Calculated properties

Formula  Space group  Case  Method  Theoretical smallest valence-to-conduction band gap at the same k-point [eV]  observed
B2 potassium chloride  -  (110) face, 16.3 Å film  HSE06@PBE  5.487  bulk KCl (NaCl structure, Fm-3m): band gap 8.48 eV
tetragonal SrTiO3  I4/mcm  -  r2SCAN meta-GGA  2.312  band gap 3.26 eV (perovskite, single crystal, 3 K, optical absorption)
lutetium fluoride (LuF3)  P-3m1  (11-20) face, 7.7 Å film  DFT (PBEsol)  6.770  -
Zn3STe2  I-4m2  (100) face, 6.3 Å film  HSE06 hybrid DFT  2.300  -
InB2N3  R-3c  2D form, 3 layers  HSE06@PBE  3.224  -
4H-tin diselenide  P6_3mc  2D form, 3 layers  DFT-LDA  0.673  SnSe2 (phase not stated): smallest direct gap 1.97 eV (single crystal, 77 K, allowed direct transitions, n-type, optical absorption)
Al3PAs2  I-4m2  (100) surface, 9.9 Å film  HSE06 hybrid DFT  1.765  -
CsI3  Pnma  (001) surface, 15.1 Å film  DFT (PBE)  1.877  bulk CsI3 (Pnma): band gap 1.79 eV (single crystal)
tetragonal chalcocite (copper(I) sulfide)  -  (001) face, 13.0 Å film  HSE06 hybrid DFT  2.115  Cu2S (γ (chalcocite), P21/c): smallest direct gap 1.83 eV (film, 300 K, transmission and reflection)
3C-silicon carbide  -  (110) face, 9.2 Å film, hydrogen-capped  HSE06@PBE  2.976  bulk SiC (cubic, F-43m): smallest direct gap 6.0 eV (300 K)
GaIn2As3  P3m1  (11-20) face, 6.3 Å film  HSEsol  1.288  -
titanium orthosilicate (TiSiO4)  Pmn2_1  -  DFT-LDA  1.589  -
SnSi2Ge3  Imm2  (010) face, 18.2 Å film, hydrogen-capped  DFT (PBE)  0.524  -
ZnMgO2  R-3m  (10-10) face, 5.2 Å film  HSE06@PBE  2.271  ZnMgO2 (alloy, P63mc): band gap 4.5 eV (film)
β-yttrium disilicate  -  -  PBE0@PBE  7.481  -
BiSbS3  Cm  2D form, 2 layers  HSE06@PBE  1.714  -
GaBN2  P3m1  (11-20) face, 5.7 Å film  r²SCAN+rVV10  2.218  -
HAlO2  Pa-3  (001) face, 9.5 Å film  HSE06@PBE  6.001  -
Zn5Se4Te  I-4m2  -  HSEsol  2.023  -
In2TeSe  P3m1  -  HSE06@PBE  0.720  -
tungstenite (tungsten disulfide)  P6_3/mmc  2D form, 1 layer  HSE06@PBE  2.425  bulk WS2 (P63/mmc): smallest direct gap 1.98 eV (300 K, A exciton transition energy, exciton binding not added)
w-boron nitride  P6_3mc  (10-10) face, 13.2 Å film  HSE06 hybrid DFT  6.141  BN (hexagonal (layered), P63/mmc): smallest direct gap 6.42 eV (film, 300 K, photocurrent excitation spectroscopy)
BiSb3S3Te3  Cm  2D form, 2 layers  PBE+D3(BJ)  0.318  -
stishovite (silica)  -  (110) face, 8.9 Å film  r2SCAN meta-GGA  4.385  bulk SiO2 (P42/mnm): optical gap 8.75 eV (single crystal, 290 K, optical absorption threshold)
β-germanium nitride  P6_3/m  (0001) face, 6.2 Å film  PBE0@PBE  2.927  -
anti-CdCl2-type cesium oxide  R-3m  (11-20) face, 8.3 Å film  DFT (PBE)  0.818  bulk Cs2O (R-3m): smallest direct gap 2.2 eV (powder, 4.2 K, optical absorption)
chalcopyrite AgGaS2  I-42d  (110) surface, 4.0 Å film  HSE06@PBE  3.792  bulk AgGaS2 (I-42d): band gap 2.7 eV
α-CdSO4  Pmn21  (100) surface, 9.8 Å film  r2SCAN meta-GGA  3.997  -
boron arsenide (BAs)  P6_3/mmc  2D form, 2 layers  HSE06 hybrid DFT  0.614  bulk BAs (zinc blende, F-43m): smallest direct gap 4.12 eV (300 K, spectroscopic ellipsometry)
wurtzite aluminum phosphide  -  (10-10) face, 6.7 Å film  r²SCAN+D3(BJ)  2.607  bulk AlP (F-43m): smallest direct gap 3.6 eV (298 K)
potassium triselenide (K2Se3)  Cmc2_1  (110) face, 12.0 Å film  WC  0.882  -
Sb6SSe4Te4  Cm  sheet, 2 layers  HSE06@PBE  0.723  -